CN₂Si₃W₆ (P2, monoclinic) / PBEsol / v_L (polycrystal): 5.464 km/s / polycrystalline transverse sound velocity: 2.648 km/s / θ_D^el: 379.1 K
cubic perovskite barium zirconate / r²SCAN / v_L (polycrystal): 6.940 km/s / polycrystalline transverse sound velocity: 4.035 km/s / θ_D^el: 542.0 K; vs experiment: Debye temperature = 544 K (from elastic constants, ultrasonic pulse echo)
As₆B₃GaIn₆P₄ (C2, monoclinic) / MACE-MPA-0 (machine-learned potential) / v_L (polycrystal): 4.532 km/s / polycrystalline transverse sound velocity: 2.269 km/s / θ_D^el: 267.9 K
MoNi₈V (P4/m, tetragonal) / HISS / v_L (polycrystal): 6.259 km/s / polycrystalline transverse sound velocity: 3.094 km/s / θ_D^el: 467.4 K
Al2InGaP3Sb (Amm2) / SevenNet-0 (machine-learned potential) / v_L (polycrystal): 4.979 km/s / polycrystalline transverse sound velocity: 2.535 km/s / θ_D^el: 293.0 K
In6P5As (C2) / PBEsol / v_L (polycrystal): 4.656 km/s / polycrystalline transverse sound velocity: 2.522 km/s / θ_D^el: 283.5 K
BrCClN₂Pb₂ (Cm, monoclinic) / PBEsol / v_L (polycrystal): 2.963 km/s / polycrystalline transverse sound velocity: 1.474 km/s / θ_D^el: 176.2 K
Al₂AsB₄P₃Sb₂ (Cm, monoclinic) / r²SCAN / v_L (polycrystal): 7.168 km/s / polycrystalline transverse sound velocity: 4.388 km/s / θ_D^el: 559.1 K
Al₃As₂GaIn₂P₄ (C2, monoclinic) / r²SCAN / v_L (polycrystal): 5.832 km/s / polycrystalline transverse sound velocity: 3.288 km/s / θ_D^el: 383.5 K
BaCl₂EuH₂ (Imma, orthorhombic) / r²SCAN / v_L (polycrystal): 3.760 km/s / polycrystalline transverse sound velocity: 2.128 km/s / θ_D^el: 255.0 K
CoGeRuTi (F4̄3m, cubic) / PET-OMat-S (machine-learned potential) / v_L (polycrystal): 5.346 km/s / polycrystalline transverse sound velocity: 2.102 km/s / θ_D^el: 298.3 K
AgCdMgSc₃ (I4/mmm, tetragonal) / PBEsol / v_L (polycrystal): 4.877 km/s / polycrystalline transverse sound velocity: 2.704 km/s / θ_D^el: 325.8 K